orthorhombic CaGa4Pd [Cmcm, no. 63] by r²SCAN -> states at the Fermi level 0.30 per eV per atom
ferrosilite (FeO3Si) [Pbca, no. 61] by r2SCAN+U -> shear modulus 54.1 GPa, Young's modulus 136 GPa, Poisson ratio 0.26, density 3.97 g/cm³, hydrostatic bulk modulus 90.2 GPa, universal anisotropy index 0.28 [experimental value: shear modulus 52 GPa (295 K, Voigt-Reuss-Hill average of measured elastic constants), Poisson's ratio 0.28 (295 K, Voigt-Reuss-Hill average of measured elastic constants), density 4.002 g/cm³ (ferrosilite (orthorhombic pyroxene), single crystal, 298 K), bulk modulus 100 GPa (orthoferrosilite)]
tetragonal CaGa9Y2 [P4/mmm, no. 123] by r²SCAN -> field gradient Vzz (Ca) 0.33 ×10²¹ V/m², field gradient's asymmetry (Ca) 0.00, quadrupole coupling size (Ca) 0.326 MHz, highest NQR line (Ca) 0.070 MHz, field gradient Vzz (Y) -0.49 ×10²¹ V/m², field gradient's asymmetry (Y) 0.00
CaTh(PO4)2 [P-1] by r²SCAN -> hole mass (along b) 2.8 m_e, hole mass (at 17° from c) 7.0 m_e, hole mass (at 17° from the normal to the bc plane) 14 m_e